Q: What does PBE give for monoclinic Mg4ZnHg3Se2Te6 (space group Cm)?
A: The formation energy from the elements is -0.59 eV atom⁻¹.

Q: What does PBEsol give for rhombohedral AuCd (space group R-3m)?
A: The density of electronic states g(E) within roughly 0.4 eV on either side of the Fermi level is 0.306 states/eV per atom.

Task: estimate the PBE0@PBE result for the (110) surface of MgO (space group Fm-3m) (14.9 Å film).
Answer: ionization potential 6.38 eV
Experiment gives MgO (Fm-3m) an ionisation energy of 6.7 eV (MIES).

Q: What does rSCAN give for Al_Ge in Heusler LiPd2Ge (with 25% aluminum)?
A: The density of electronic states g(E) within roughly 0.4 eV on either side of the Fermi level is 0.427 states/eV per atom.

Task: estimate the PBEsol result for MoAlB MAB phase (space group Cmcm).
Answer: unit-cell edge length a 3.187 Å, lattice constant b 13.97 Å and lattice constant c 3.093 Å
Experiment gives it a = 3.212, b = 13.985, c = 3.102 Å (diffraction, on the paper's own axes).

Q: What does PBE give for the (110) surface plane of rock salt zirconium nitride (film thickness 9.8 Å)?
A: The workfunction is 2.77 eV.
In the lab, ZrN (Fm-3m) shows a work function of 3.9 eV.

Task: estimate the vdW-DF-cx result for trigonal Be3CS (space group P3m1) (biaxially strained by -1.2% in the ordered crystal's own (0001) plane).
Answer: calculated maximum gap around the Fermi energy 1.337 eV and calculated E_gap (HOMO-LUMO) 1.337 eV

Q: What does PBE give for δ-tungsten mononitride (space group P-6m2)?
A: The density of electronic states g(E) within roughly 0.2 eV on either side of the Fermi level is 0.497 states/eV per atom and the ⟨vF⟩ is 7.280 10⁵ m/s.

Task: estimate the LDA result for trigonal Hf2TeSe3 (space group P-3m1).
Answer: density of electronic states g(E) within roughly 0.4 eV on either side of the Fermi level 0.164 states/eV per atom

Q: What does PBEsol give for monoclinic aluminum niobate?
A: The formation energy from the elements is -2.90 eV atom⁻¹.

Q: What does HSE06 give for the (11-20) surface plane of CuPt-ordered InGaAs2 (film thickness 8.3 Å)?
A: The calculated lowest direct bandgap is 1.717 eV.
As measured, bulk Ga0.5In0.5As (alloy, F-43m) has a band gap of 0.75 eV.

Task: estimate the PBE result for the (001) surface plane of tetragonal MgTa2O6 (magnesium tantalate) (space group P42/mnm) (film thickness 9.2 Å) (remark: doubtful: it includes the strain energy of another functional's geometry).
Answer: E_surf 1.89 J m⁻²